Q: What does r2SCAN+rVV10 give for AsTe3 (P1)?
A: The atomic volume is 34 Å^3/atom.

Q: What does r2SCAN+rVV10 give for AlIrI2Br4 (C2/c)?
A: The G is 13 GPa and the Young's modulus of elasticity is 32 GPa.

Task: estimate the r2SCANh result for Cd3I5 (C2/m).
Answer: formation energy from the elements -0.7 eV per atom

Task: estimate the HSE06 result for Cu2SiSe3 (Cc).
Answer: calculated bandgap 1.5 eV

Task: estimate the r2SCAN+rVV10 result for the Pt2CuAl(112) surface (I4/mmm).
Answer: E_surf 2.0 J m-2

Task: estimate the HSE06 result for Cs3BiO3 (P2_13).
Answer: calculated minimum direct band gap 4.32 eV and bandgap calculated with spin–orbit coupling (SOC) 4.22 eV

Task: estimate the r2SCAN+rVV10 result for In4GeTe4 (I-43m).
Answer: magnetic moment 0.0 Bohr magnetons per atom

Q: What does r²SCAN give for Na2NiAl10O17 (R3m)?
A: The largest atomic magnetic moment is 1.60 Bohr magnetons and the magnetization is 0.00 T.

Task: estimate the r²SCAN result for CaZn2WN4 (Pbca).
Answer: G 46 GPa and Young's modulus of elasticity 124 GPa

Q: What does r²SCAN give for TiTaVCo3Sn2Bi (Cm)?
A: The B_0 is 156 GPa.

Q: What does r²SCAN give for InSi24As8 (P-3m1)?
A: The atomic volume is 23 Å^3/atom.

Task: estimate the r²SCAN result for the (001) surface of Mg11Zn4TiS16 (I4/mmm).
Answer: E_surf 0.5 J m-2

Task: estimate the r²SCAN result for In2(CN2)3 (P63/mcm).
Answer: volumetric mass density 3.79 g/cm³, energy relative to the most stable decomposition products 68 meV per atom and cohesive energy 5.09 eV per atom

Task: estimate the r²SCAN result for nickel monophosphide (NiP) (Cmc2_1) (slab: large) (remark: −0.76 eV on another face).
Answer: E_ad of S using r²SCAN -0.52 eV

Q: What does r2SCAN+rVV10 give for Na6Zn3Si3Se8S4 (I-42m)?
A: The volumetric mass density is 3.83 g/cm³, the energy relative to the most stable decomposition products is 40 meV per atom and the cohesive energy is 3.49 eV per atom.

Task: estimate the r2SCAN+rVV10 result for ordered Ba0.5Sr0.5Bi3 (Fm-3m).
Answer: G 16 GPa and Young's modulus of elasticity 44 GPa

Task: estimate the r²SCAN result for HfFeAs (Pnma).
Answer: largest atomic magnetic moment 2.47 Bohr magnetons, magnetization 0.00 T, abs(P(E_F)) 0.00 % and energetic preference for ferromagnetism over the lowest-lying alternative ordering -32 meV per magnetic atom

Task: estimate the an optimally tuned hybrid (PBE-based, with a spin-orbit correction) result for yttrium hydride oxide (YHO) (Pnma).
Answer: calculated band gap indirectness (E_dir − E_g) from the optimally tuned hybrid 0.77 eV

Q: What does HSE06 give for Na3VCl6 (C2)?
A: The calculated minimum direct band gap is 3.12 eV, the volumetric mass density is 2.15 g/cm³ and the energy relative to the most stable decomposition products is 15 meV per atom.

Task: estimate the a hybrid's calculation of manganese's light (HSE06 ΔSCF on r2SCAN+U's structure, scaled to measurement) result for CdSiN2 (Pna2_1).
Answer: Mn²⁺ emission energy 2.19 eV

Q: What does r²SCAN give for MoFe3B4 (Pm)?
A: The volumetric mass density is 7.17 g/cm³, the energy relative to the most stable decomposition products is 39 meV per atom, the cohesive energy is 5.84 eV per atom and the density of states at the Fermi level is 0.44 per eV per atom.

Task: estimate the r2SCAN+rVV10 result for the LiRh4In5(31-2) surface (C2/m).
Answer: E_vac − E_F 4.5 eV

Q: What does r²SCAN give for Mg2FeCo5As2 (P4/mbm)?
A: The formation energy from the elements is 0.0 eV per atom.

Task: estimate the r²SCAN result for a (0001) slab of rubidium beryllium borate fluoride (RbBe2(BO3)F2) (R32) (another termination) (remark: may be polar).
Answer: E_surf 1.7 J m-2

Task: estimate the r2SCAN+rVV10 result for BaAl2As2 (P2_1/c).
Answer: volumetric mass density 4.39 g/cm³, energy relative to the most stable decomposition products 13 meV per atom and cohesive energy 4.03 eV per atom

Q: What does r²SCAN give for the La2Hf3(100) surface (Cmcm)?
A: The E_surf is 0.4 J m-2.

Task: estimate the r2SCAN+rVV10 result for HfSnS3 (Pnma).
Answer: magnetic moment 0.0 Bohr magnetons per atom

Task: estimate the r2SCAN+rVV10 result for Co2Zr25Br48 (R3m).
Answer: calculated bandgap 0.6 eV

Task: estimate the r²SCAN result for Cu6SeS2 (Fd-3m).
Answer: atomic volume 15 Å^3/atom

Task: estimate the r2SCAN+rVV10 result for Na17CaMg18RhBi17 (Cm) (remark: the magnetic order is undecided).
Answer: largest atomic magnetic moment 0.07 Bohr magnetons, magnetization 0.01 T and abs(P(E_F)) 95 %

Task: estimate the r²SCAN result for vanadium diantimonide (VSb2) (I4/mcm).
Answer: largest atomic magnetic moment 2.14 Bohr magnetons, magnetization 0.00 T, abs(P(E_F)) 0.00 % and energetic preference for ferromagnetism over the lowest-lying alternative ordering -68 meV per magnetic atom

Q: What does HSE06 with independent particles give for TlGeAsO6 (P-31c) (wavelength: 589)?
A: The optical absorption coefficient at 589 nm (HSE06 bands) is 0 per μm and the electronic contribution to the relative permittivity from HSE06 bands at the independent-particle level is 4.05.